DFT results

crystal & space group & system & theory & remark & result & experiment \\
\hline
RhPtZn$_{3}$Sn$_{2}$ & #194 & - & DFT (r2SCAN) & - & net magnetic moment μ 0.00 μB per atom & - \\
Bi$_{2}$Ga$_{4}$O$_{9}$ & #18 & - & DFT (r2SCAN) & - & calculated energy gap 3.37 eV & Bi2Ga4O9 (Pbam): band gap = 2.75 eV (powder) \\
La$_{3}$Ta$_{2}$N$_{6}$ & #139 & - & DFT (r2SCAN) & - & shear modulus 91 GPa; elastic modulus (E) 231 GPa & - \\
α-antimony telluride & - & - & HSE06 with spin-orbit coupling & - & signed inversion gap at the HSE06 level (positive if normal, negative if inverted) -0.35 eV; E$_{g}$ (HSE06+SOC) 0.19 eV; HSE06 topological band gap 0.00 eV & - \\
Al2VO5 & Cmcm & - & r2SCAN+U & without LO-TO splitting & highest Γ-point phonon frequency 911 1/cm & - \\
MgGa$_{2}$GeN$_{4}$ & #31 & - & G0W0@r2SCAN & - & calculated target G0W0 bandgap for the scissors-shifted spectrum 4.00 eV; calculated G₀W₀ gap 4.00 eV & - \\
CaDyScSe$_{4}$ & #62 & - & DFT (r2SCAN) & - & r2SCAN full-QHA average linear CTE at 300 K 13.1 ppm/K; r²SCAN fraction of the positive part of CTE(300 K) compensated by modes with γ$_{i}$ < 0 0.00 % & - \\
HfO$_{2}$ (hafnium oxide) & #136 & temperature: 300 & Boltzmann equation in PET-MAD, on a structure that the potential relaxed and DFT didn't & - & MLIP-BTE ⟨κ$_{lat}$⟩ at 300 K 24.98 W m⁻¹ K⁻¹; MLIP-BTE lattice thermal conductivity κ$_{L}$ in the best-conducting direction at 300 K 31.13 W m⁻¹ K⁻¹; smallest principal value of the MLIP-based BTE lattice thermal conductivity tensor at 300 K 21.91 W m⁻¹ K⁻¹; ratio of κ$_{L}$ along the most conductive direction to that along the least conductive at 300 K (Boltzmann transport, ML interatomic potential) 1.42; κ$_{L}$,avg (300 K, isotopically pure, BTE, MLIP) 25.13 W m⁻¹ K⁻¹; phonon ⟨Γ/ω⟩ at 300 K (MLIP, BTE) 1.41 % & HfO2 (phase not stated): thermal conductivity = 1.73 W/(m K) (ceramic) \\
NbMoAl6 & P4/mmm & - & DFT (r2SCAN) & - & heat of formation -0.40 eV atom⁻¹ & - \\
Hf$_{5}$Sn$_{4}$ & #193 & - & r2SCAN+rVV10 & - & average volume per atom 21.3 Å³/atom & - \\
(1 0 3) Tc$_{2}$Al surface & #139 & - & DFT (r2SCAN) & - & work function φ 4.88 eV & - \\
Ca$_{2}$Cu$_{3}$Ga$_{6}$ & #189 & - & DFT (r2SCAN) & - & density 5.75 g/cc; E$_{compound}$ − E$_{competing}$ phases 36 meV per atom; atomization energy per atom 3.34 eV atom⁻¹; electronic DOS g(E$_{F}$) 0.31 per eV per atom & - \\